DFT results

| Crystal | Symmetry | System | Method | Remark | Result | measured |
|---|---|---|---|---|---|---|
| B3 magnesium selenide | - | Nb at the Mg position, 1 out of 27 | r2SCAN+rVV10 | doubtful: it includes the strain energy of another functional's geometry | substitutional energy 3.96 eV | - |
| ordered Ni₃Si₀.₅Ge₀.₅ | Fm3̄m | - | DFT-PBEsol | - | longitudinal sound speed in the polycrystalline material 6.490 km s⁻¹; polycrystalline shear wave velocity 3.496 km s⁻¹; θ_D from the mean sound velocity 527.9 K | - |
| 2H-tungsten(IV) telluride | - | Ti at the W position, x_Ti = 25% | rVV10 | - | computed energy separation between the highest filled and lowest empty states 0.000 eV | - |
| MoSSe | Pmma | 2D sheet, 1L | r2SCAN+rVV10 | - | electron affinity 4.07 eV | - |
| TlInF3 | C2/m | (110) surface, 12.5 Å film | DFT-PBEsol | - | ionization potential (IP) 5.93 eV | - |
| PdRu₄Ti₅(110) surface | P4/mmm | thickness t = 8.7 Å | DFT-PBEsol | - | density of states within about 0.2 eV of the Fermi energy 0.747 states/eV per atom | - |
| C₂TiW | Pmm2 | neutral Ti-on-W antisite, simulation box of 32 atoms | optB88-vdW | - | density of states within about 0.4 eV of the Fermi energy 0.730 states/eV per atom | - |
| AuInSn₂ | R3m | - | DFT-r2SCAN | - | a 4.372 angstrom; c-axis lattice parameter 19.30 angstrom; theoretical density 8.563 g cm⁻³; average nearest-neighbor distance ⟨d_NN⟩ 2.893 angstrom; minimum interatomic distance 2.793 angstrom | - |
| Ti4AuGaC2 | P-6m2 | (11-20) surface, 6.1 Å film | DFT-HSE06 | - | work function Φ 3.34 eV | - |
| AlNi₉Ta₂ | P4/mmm | neutral Ta vacancy defect, 48-atom supercell, referenced to the pure elements | DFT-r2SCAN | - | E_form 1.08 eV | - |
| CaGePdSn | Cmc2₁ | - | DFT-PBEsol | - | formation enthalpy -0.68 eV/atom | - |
| fluorite-type In₂Pt | - | - | MS0 | - | density of states within about 0.4 eV of the Fermi energy 0.372 states/eV per atom | - |
| F₆MgMnTl₂ | Fm3̄m | S at the F position, 1 out of 18 | DFT-PBEsol | - | highest spin magnetic moment among all atomic sites 4.327 μ_B | - |
| Mg₆O₈Si | Fm3̄m | neutral Mg vacancy defect, simulation box of 60 atoms | DFT-HSE06 | - | computed maximum gap around the Fermi energy 5.850 eV; computed energy separation between the highest filled and lowest empty states 0.303 eV; total spin moment m_s of the cell 2 μ_B; highest spin magnetic moment among all atomic sites 0.350 μ_B | - |
| N₄Nb₂TaTi | P4mm | neutral N vacancy defect (next to 1 Nb, 1 Ta and 4 Ti), simulation box of 32 atoms | DFT-PBEsol | - | density of states within about 0.4 eV of the Fermi energy 0.453 states/eV per atom | - |
| AuC₃V₄ | P6₃/mmc | - | PET-OMat-S (machine-learned potential) | - | C44 90.78 GPa; ν_H 0.282 | - |
| CdHg₄STe₄(100) surface | Imm2 | thickness t = 9.0 Å | DFT-r2SCAN | - | surface energy 0.17 J/m² | - |
| CGeSi₃(112̄0) surface | R3̄m | thickness t = 3.6 Å | PET-OMat-S (machine-learned potential) | - | surface energy 0.78 J/m² | - |
| MoN₂Ti₂Zr | P2/m | neutral Ti-on-Mo antisite, simulation box of 24 atoms | DFT-HSE06 | - | density of states within about 0.4 eV of the Fermi energy 0.345 states/eV per atom | - |
| AuC₂SV₄(112̄0) surface | P6̄m2 | thickness t = 6.0 Å | DFT-HSE06 | - | computed E_gap 0.00 eV | - |
| C₂GeTi₄Zn(112̄0) surface | P6̄m2 | thickness t = 7.6 Å | DFT-r2SCAN | - | density of states within about 0.2 eV of the Fermi energy 0.607 states/eV per atom | - |
| Sn4PtS3Se7 | Cm | sheet, 1 layer | DFT-HSE06 | doubtful | electron affinity 4.85 eV | - |
| AuPSr(100) surface | I4₁md | thickness t = 8.5 Å | DFT-PBEsol | - | work function Φ 3.18 eV | - |
| Ca₃Co₂O₆ | R3̄c | - | HISS | doubtful | computed maximum gap around the Fermi energy 3.129 eV | Ca3Co2O6 (R-3c): band gap = 1.35 eV (film, UV-visible absorption) |